Computed values

At the GLLB-SC level, MgCd2ZnTe4 in Cm (+2% biaxial strain in the (001) plane) shows a computed energy band gap of 1.67 eV. According to BLYP, GeSi2O6 in C222 (at 4 GPa) has a computed energy band gap of 4.24 eV. According to DFT (PBEsol), Ga2AlAs2Sb in Imm2 has a computed energy band gap of 0.40 eV. At the LDA (VWN) level, MnP-type NiSi in Pnma (-1% uniaxial strain along [010]) shows a computed energy band gap of 0.00 eV. In the lab, unstrained NiSi (Pnma) shows a band gap of 0 eV (a metal, no gap).